Calculated properties

Formula; Symmetry; System; Theory; Result; observed
CdZnS2; P3m1; -; LDA; lowest optical phonon frequency at Γ (imaginary shown as negative) 52.35 cm^-1; -
Nb3Mo3CuAl; R3; +2.4% shear strain between [11-20] and [0001]; PBE; "mean density of states in a window of roughly ±0.2 eV centred on EF 1.014 states/eV per atom; strain-induced change in total energy 2.825 meV atom⁻¹; σ_shear 2.345 GPa"; -
monoclinic AlInN6Sc4; #8; under +5.4% shear between [100] and [010]; PBEsol; computed minimum vertical band gap 1.124 eV; -
trigonal MgO3Zn2; #156; +1.5% biaxial strain parallel to (10-10); LDA; CBM effective mass 0.23 m0; -
YInAlN3; P3m1; -3% biaxial strain in the (0001) plane, other dimensions held; GW (G₀W₀@PBE); computed minimum vertical band gap 2.459 eV; -
tetragonal strontium copper tellurate (Sr2CuTeO6); #87; +0.8% biaxial strain parallel to (001); MACE-MPA-0 (machine-learned potential); volume 13.2 Å^3/atom; unstrained Sr2CuTeO6 (I4/m): volume 12.49 Å³/atom (diffraction)
tetragonal PtRu; #123; +1.6% biaxial strain parallel to (001); WC; lowest optical phonon frequency at Γ (imaginary shown as negative) 161.1 cm^-1; -
GaInSe2; -; ultrathin sheet; PBEsol; "unit-cell parameter a 3.868 angstrom; lattice constant b 6.733 angstrom; ⟨dNN⟩ 2.513 angstrom; vertical height h between the lowest and highest atoms 5.292 angstrom; minimum distance from Ga to its nearest neighbors 2.471 angstrom; maximum first-shell bond length around gallium 2.489 angstrom"; -
W3MoS3Se5; P3m1; -3% uniaxial strain along [11-20], other dimensions held; HSE06@PBE; computed electronic band gap 0.81 eV; -
alpha-NaOH; Cmcm; +3% biaxial strain in the (001) plane; PBEsol; volume 10.9 Å^3/atom; unstrained NaOH (P21/m): volume 10.98 Å³/atom (diffraction)
rhombohedral BiO6Sr2Ta; #148; -; r2SCAN; formation energy from the elements -2.79 eV atom⁻¹; -
orthorhombic Al2CoNi2Ti; #38; under 4 GPa pressure; r2SCAN; mean density of states in a window of roughly ±0.2 eV centred on EF 0.593 states/eV per atom; -
monoclinic Al3B5N4P4; #8; -; PBE; formation energy from the elements -0.34 eV atom⁻¹; -
TiSnSe4; -; sheet, -1% biaxial strain in its plane; rSCAN; mean density of states in a window of roughly ±0.2 eV centred on EF 0.173 states/eV per atom; -
rhombohedral C7Ta6Zr; #166; -; PBEsol; "c33 576.3 GPa; c44 265.1 GPa"; -
orthorhombic RuW; #74; -; LDA+SOC; mean density of states in a window of roughly ±0.4 eV centred on EF 0.861 states/eV per atom; -